We ran DFT-LDA on AlO3Sc (R32) (+1.5% (10-10) biaxial strain) and found that its calculated Eg (direct) is 4.283 eV.
We ran GLLB-SC on GeO8Si2Sn (Pm) (+2.4% strain along [001], no Poisson relaxation) and found that its calculated Eg (direct) is 4.298 eV.
When HfPtS4 (P2/m) is calculated with rev-vdW-DF2, the calculated Eg (direct) is 0.897 eV.
We ran GW (G0W0@PBEsol) on marcasite FeS2 (Pnnm) (remark: doubtful: the step to a band edge, which was taken from another method's bands, may not hold here) and found that its calculated Eg (direct) is 1.098 eV.
We ran GLLB-SC on ordered AlAs0.5P0.5 (P-4m2) (+3% strain along [001], no Poisson relaxation) and found that its calculated Eg (direct) is 2.491 eV.
We ran HSE on AsBrZn2 (R3m) (+1.5% shear deformation between [0001] and [1-100]) and found that its calculated Eg (direct) is 0.289 eV.
Experimentally, MgN2Si (Pna21) has a smallest direct gap of 6.35 eV (film, optical transmittance). When MgN2Si (P3m1) (lattice fixed to that of MgGeN2) is calculated with B3LYP, the calculated Eg (direct) is 2.643 eV.
We ran mBJ on HfMgO3 (I4/mcm) and found that its calculated Eg (direct) is 4.402 eV.